With GGA-PBEsol, we obtain for Y2InN3 (space group P-3m1) a total (electronic + ionic) dielectric constant of 43.2.

Calculations on copper with GGA-PBEsol yield a shear sound speed (polycrystalline) of 2.511 km s⁻¹ and a Debye temperature from elastic wave velocities of 373.5 K. Experimentally, Cu (Fm-3m) has a transverse speed of sound of 2260 m/s (mean value) and a Debye temperature of 342 K (from elastic constants).

With PBE+D3(BJ), we obtain for rhombohedral LaYGeI2 (space group No. 160) ((0001) biaxial strain, ε = +3%) a cell volume per atom of 35.3 Å3/atom.

Calculations on beta-silicon nitride ((10-10) biaxial strain, ε = -1.6%) with HSE06@PBE yield a calculated minimum direct band gap of 6.258 eV. Experimentally, unstrained Si3N4 (γ, spinel, Fd-3m) has a band gap of 5.05 eV (direct).

Calculations on monoclinic barium hexafluorotitanate (space group No. 10) with PET-MAD-S 1.6 (machine-learned potential) yield a cell volume per atom of 15.2 Å3/atom.

With rev-vdW-DF2, we obtain for trigonal Ge2Si (space group No. 156) (+4.5% biaxial strain parallel to (0001), zero out-of-plane strain) a strain energy per atom of 43.88 meV per atom and an average in-plane normal stress (+ tensile, − compressive) of 6.075 GPa.

Calculations on ilmenite-type lithium tantalate (space group No. 148) with GGA-PBEsol yield a cell volume per atom of 11.1 Å3/atom. In the lab, LiTaO3 (R3c) shows a volume of 10.57 Å³/atom (293 K, diffraction).

With GW (G0W0@PBEsol), we obtain for GaAlN2 (space group R3m) a calculated minimum direct band gap of 4.103 eV.

With r²SCAN+rVV10, we obtain for Ge2SbInS5 (space group P3m1) a ρ_calc of 4.519 g/cm^3, a mean nearest-neighbor separation of 2.579 Å, an a-axis length of 3.796 Å, a cell length c of 31.93 Å and an avg. 1NN shell distance (S site) of 2.742 Å.

Calculations on tetragonal In2NAs (space group No. 115) with PW91 yield a cell volume per atom of 22.0 Å3/atom.

Calculations on tetragonal PtCoAl4 (space group No. 123) with DFT-LDA yield a lowest optical phonon frequency at Γ (imaginary shown as negative) of 104.9 cm-1.

Calculations on orthorhombic Fe3CoPdNi7 (space group No. 25) with EAM (force field) yield a bulk modulus B of 153 GPa.

Calculations on monoclinic ordered Cd0.25Mg0.75Se0.5Te0.5 (space group No. 6) with GGA-PBEsol yield a hole eff. mass (directional harmonic avg.) of 0.387 m0.

With GFN1-xTB (tight binding), we obtain for orthorhombic boron nitride (space group No. 42) (ε_[001] = -1%, uniaxial) a strain energy per atom of 2.253 meV per atom and a stress along the uniaxial loading direction (positive for tension) of -7.808 GPa.

With MACE-MPA-0 (machine-learned potential), we obtain for zinc-blende gallium nitride (remark: without LO-TO splitting) a maximum zone-center phonon frequency (no LO-TO splitting) of 498 cm-1. As measured, it has a highest zone-centre phonon of 552 cm⁻¹.

With PBE+D3, we obtain for rock-salt mercury telluride an E_f of -0.03 eV per atom. Experimentally, HgTe (F-43m) has a formation enthalpy of -7.6 kcal/mol (298 K).

Calculations on triclinic ordered Sn0.5Ge0.5Se0.25S0.5Te0.25 (space group No. 1) with WC (remark: doubtful: it includes the strain energy of another functional's geometry) yield an E_rel (reference: Pm ordering, 67% unlike pairs) of -0.327 meV per atom.

With TPSS, we obtain for LaFe4P12 (space group Im-3) (-2.4% uniaxial strain along [111]) a density of states N(E) averaged over approximately EF ± 0.4 eV of 0.293 states/eV per atom.

With HSEsol, we obtain for tetragonal Rb2PbSnBr6 (space group No. 83) (P = 4 GPa) a calculated band gap of 0.76 eV.

Calculations on tetragonal Cr2In (space group No. 139) (applied [100]–[001] shear of +5.4%) with r²SCAN yield a mean nearest-neighbor separation of 2.466 Å, a shortest center-to-vertex distance in the Cr coordination polyhedron of 2.312 Å and a longest Cr–X distance (X = first-shell neighbor) of 2.446 Å.

With MACE-MPA-0 (machine-learned potential), we obtain for monoclinic HfNbO4 (space group No. 7) a cell volume per atom of 11.5 Å3/atom.

With DFT-LDA, we obtain for tetragonal CsKSnCl6 (space group No. 131) (remark: doubtful: it includes the strain energy of another functional's geometry) an E_f of -1.82 eV per atom.

With PET-OMat-S (machine-learned potential), we obtain for Ti2Ni2GeSi (space group P21/m) (+1% biaxial strain in the (010) plane) a strain energy per atom of 1.779 meV per atom and an average in-plane normal stress (+ tensile, − compressive) of 2.109 GPa.

With PW91, we obtain for rhombohedral PtNi4 (space group No. 166) a net magnetization of 0.59 μB per atom.